## RbYS$_{2}$ (R-3m)
GGA-PBEsol results
volume: 26.4 Å³ per atom
measured: volume = 26.95 Å³/atom (302 K, diffraction)